crystal & space group & method & resistivity ρ at 300 K [μΩ-cm] & expt. \\
\hline
BaRuP & P4/nmm & r²SCAN & 47.0 & - \\
Ti2InC & P63/mmc & r²SCAN & 11.9 & resistivity 20 μΩ cm (polycrystal, 295 K) \\
Re3H & P6322 & r²SCAN & 20.2 & - \\
antiperovskite Sc3InN & Pm-3m & r²SCAN & 21.5 & - \\
BaPtSn3 & I4mm & r²SCAN & 21.4 & - \\
Th4GeAs3 & Pm-3m & r²SCAN & 18.5 & - \\
PaGeAs & P4/nmm & r²SCAN & 40.0 & - \\
Cu3Au-type NbIr3 & - & PBEsol & 7.6 & - \\